Calculations on ordered Na0.5K0.5Se0.5S0.5 (P3m1, trigonal) with HLE17 yield a hole effective mass (harmonic mean over directions) of 1.656 m₀. Calculations on SrCuSeF (P4/nmm, tetragonal) with r2SCAN yield a lowest Γ-point phonon frequency excluding acoustic modes (imaginary reported as negative) of 40.81 cm⁻¹. Calculations on GeSe (I4/mmm, tetragonal) (P = 2 GPa) with rVV10 yield a cell volume per atom of 23.8 Å^3/atom. Experimentally, GeSe (Pnma) at ambient pressure has a volume of 22.91 Å³/atom (diffraction). Calculations on the sodium lithium gold iodide NaLi2AuI4 (I-42m, tetragonal) with r²SCAN+SOC yield a cell volume per atom of 35.6 Å^3/atom. With BLYP+D3(BJ), we obtain for Rb2PI5 (I4mm) a theoretical electronic band gap of 1.57 eV. Calculations on the Ca-Mg-Ga compound Ca2MgGa3 (R-3m, rhombohedral) with r²SCAN+D3(BJ)-ATM yield a cell volume per atom of 21.3 Å^3/atom. Calculations on Ba2MnZn2As2O2 (I4/mmm, tetragonal) (ε_biax = +1% in the (001) plane) with r2SCAN (remark: without LO-TO splitting) yield a highest Γ-point phonon frequency of 374 cm⁻¹. With B3LYP, we obtain for Be3ZnS3Se (P3m1, trigonal) a cell volume per atom of 16.9 Å^3/atom.